DFT results

Crystal & Space group & Case & measured & Method & Remark & Result \\
\hline
Sc$_2$Te$_3$ & No. 71 & - & - & HSE06+D3 & without spin-orbit coupling & theoretical E$_{gap}$ 0.3 eV \\
Mg$_4$In & No. 87 & - & - & r2SCAN & - & K$_0$ 43 GPa \\
LiMgScWN$_4$ & No. 7 & - & - & r2SCAN & - & crystallographic density D$_x$ 5.35 g/cc; energy above the convex hull of competing phases 32 meV atom⁻¹; E$_{coh}$ 5.52 eV atom⁻¹ \\
HoAlB4 & Pbam & - & - & r2SCAN & - & volume per atom 10 Å^3/atom \\
LaPaO$_4$ & No. 166 & - & - & DD-r²SCANH with spin-orbit coupling & - & theoretical E$_{gap}$ 5.4 eV \\
TaPt$_2$ & No. 63 & (100) surface & - & r2SCAN & - & γ$_{surf}$ 2.4 J/m² \\
mcconnellite (CuCrO$_2$) & - & temperature: 300 & thermal conductivity = 5.5 W/(m K) (polycrystal, 300 K) & r2SCAN & without scattering by spins & max. principal κ$_L$ (300 K, BTE, r2SCAN) 80.26 W m-1 K-1; κ$_L$ (avg., isotopically pure, 300 K, r2SCAN-BTE) 68.99 W m-1 K-1; κ$_L$ along a at 300 K (BTE, r2SCAN) 60.08 W m-1 K-1; r2SCAN lattice thermal conductivity κ$_L$ in the b direction at 300 K from the phonon Boltzmann equation 60.08 W m-1 K-1; c-axis phonon thermal conductivity κ$_{ph}$ at T = 300 K (Boltzmann transport equation, r²SCAN meta-GGA) 80.26 W m-1 K-1 \\
YMn₂H & No. 12 & - & - & PBEsol & - & crystallographic density D$_x$ 6.53 g/cc; energy above the convex hull of competing phases 260 meV atom⁻¹; N(E$_F$) 0.68 per eV per atom \\
Mg$_4$(NO$_3$)(OH)$_5$F$_2$ & No. 1 & - & - & r²SCAN+rVV10 & - & formation enthalpy -2.0 eV atom⁻¹ \\
VB & I41/amd & - & - & r2SCAN & - & K$_0$ 289 GPa \\
Pr4Zn3Si5 & P-6m2 & - & - & r2SCAN & - & K$_0$ 89 GPa \\
Cu$_2$NiSiO$_4$ & No. 10 & temperature: 300 & - & r²SCAN+U & - & Γ$_{4ph}$/Γ$_{total}$ of heat-carrying phonons at 300 K (r2SCAN+U, BTE) 13.1 %; MFP above which phonons contribute half of κ$_L$ at 300 K from the Boltzmann transport equation with r²SCAN+U 72.1 nm; enhancement of lattice thermal conductivity by isotopic purification at 300 K (r2SCAN+U) 2.9 % \\
MoBO₃ & No. 167 & temperature: 300, mass of: Mo, mass: 27.0 & - & Boltzmann equation in r²SCAN+U, with Mo's mass set to 27 & without scattering by spins & average lattice thermal conductivity at 300 K (BTE, r2SCAN+U) with the atomic mass of one element changed 49.82 W m-1 K-1; lattice thermal conductivity along the most conductive direction at 300 K from the Boltzmann transport equation (r2SCAN+U, atomic mass of one element changed) 51.64 W m-1 K-1; lowest directional κ$_L$ at 300 K (r2SCAN+U, phonon BTE, one element's mass altered) 48.91 W m-1 K-1; κ$_L$,max/κ$_L$,min at 300 K with the mass of one element modified (r²SCAN+U, BTE) 1.06; average isotopically pure lattice thermal conductivity at 300 K (BTE, r2SCAN+U, atomic mass of one element modified) 51.15 W m-1 K-1; r²SCAN+U phonon BTE thermal conductivity in the a direction at 300 K with a modified mass for one atomic species 48.91 W m-1 K-1 \\
TlScSe$_2$ & No. 194 & - & - & HSE06 & - & magnetic moment 0.0 μ_B/atom \\
Zr$_6$CCl$_{12}$ & No. 148 & - & - & r2SCAN & - & K$_0$ 28 GPa \\
La$_2$NiO$_4$ & No. 138 & - & ordered moment = 1.7 μB (for Ni, roughly) & r²SCAN+U & - & maximum on-site magnetic moment 1.61 μB; μ_0M_s 0.00 T; E(lowest non-FM order) − E(FM) -118.9 meV per magnetic atom \\
Cu$_3$In$_2$GaO$_6$ & No. 193 & temperature: 300, grain: 50, mass of: Ga, mass: 114.8 & - & Boltzmann equation in r²SCAN+U, with Ga's mass set to 114.8 & - & fraction of κ$_L$ due to wave-like tunneling at 300 K from the r2SCAN+U Boltzmann transport equation with one element's atomic mass altered 3.22 %; four-phonon scattering fraction for heat-carrying phonons at 300 K (BTE, r2SCAN+U, one element's mass changed) 16.1 %; mean free path above which phonons carry half of the heat at 300 K (Boltzmann transport equation, r²SCAN+U, altered mass for one element) 130.0 nm; r²SCAN+U phonon BTE thermal conductivity in the a direction at 300 K with a modified mass for one atomic species 16.71 W m-1 K-1; r2SCAN+U phonon thermal conductivity in the b direction at 300 K from the Boltzmann transport equation with one element's atomic mass changed 16.71 W m-1 K-1; c-axis lattice thermal conductivity at 300 K from the Boltzmann transport equation in r2SCAN+U with the atomic mass of one element modified 14.60 W m-1 K-1 \\
ScInTe$_3$ & No. 36 & (010) surface & - & r²SCAN+rVV10 & - & ionization energy 5.5 eV \\
CsF & P63/mmc & temperature: 300 & - & Boltzmann equation in PET-MAD, on a structure that the potential relaxed and DFT didn't & - & average phonon linewidth as a percentage of frequency at 300 K from a BTE calculation with a machine learning potential (MLP) 13.77 % \\
ZnAl$_3$ON$_3$ & No. 156 & temperature: 300, grain: 20, mass of: Al, mass: 69.7 & - & Boltzmann equation in PET-MAD, on a structure that the potential relaxed and DFT didn't, with Al's mass set to 69.7 & - & direction-averaged κ$_L$ (20 nm grains, 300 K, MLIP phonon BTE, one element's mass altered) 13.19 W m-1 K-1 \\
Y4NbN5 & C2/m & - & - & r2SCAN & - & variation of reflectance R with polarisation at 555 nm 8 points \\
YTh2H6 & I4/mmm & spin-orbit: if heavy & - & the bands' velocities (r²SCAN, with PBEsol's spin-orbit correction) & - & unscreened plasma frequency ω$_p$ from the r²SCAN functional 3.36 eV \\
Li$_2$In$_3$Ge$_3$ & No. 44 & - & - & PBEsol & - & volume per atom 23 Å^3/atom \\
CsGeTe2 & P21/c & - & - & r²SCAN+rVV10 & - & volume per atom 42 Å^3/atom \\